DFT results

crystal; symmetry; case; theory; result; expt.
HfMoN2 (hafnium molybdenum nitride); #164; -; PET-OMAD-S (machine-learned potential); volume 10.7 Å³ per atom; -
ZrS2 (zirconium disulphide); -; nanosheet, 180°-twisted bilayer with S directly above non-interfacial S; HSEsol; theoretical smallest direct gap 2.487 eV; -
K2SeBr3Cl3; R-3m; 2 + 2 superlattice; r2SCAN; "density 3.119 g/cm³; mean distance to the nearest neighbour 2.689 Å; lattice constant a 7.245 Å; lattice constant c 35.37 Å; mean distance from Br to its nearest neighbour 2.540 Å; mean distance from Cl to its nearest neighbour 2.448 Å"; -
Co3Ni intermetallic; #44; -; PBEsol; "density of states within about 0.4 eV of the Fermi level 0.990 states/eV per atom; spin polarisation near the Fermi level -61.23 %; largest spin moment on one atom 1.607 μB"; -
HfZr; P-6m2; 1 + 1 superlattice; PBE; resistivity times mean free path, ρλ (along c) 14.07 10⁻¹⁶ Ω m²; -
cubic barium metatitanate; #221; -; PBE; volume 13.2 Å³ per atom; volume 12.86 Å³/atom (diffraction)
NiBr2 (nickelous bromide); -; nanosheet, 180°-twisted bilayer with Br directly above non-interfacial Br; PBE; electron affinity 5.17 eV; -
MoTe2 (molybdenum(IV) telluride); -; nanosheet; PBE; electron affinity 3.74 eV; -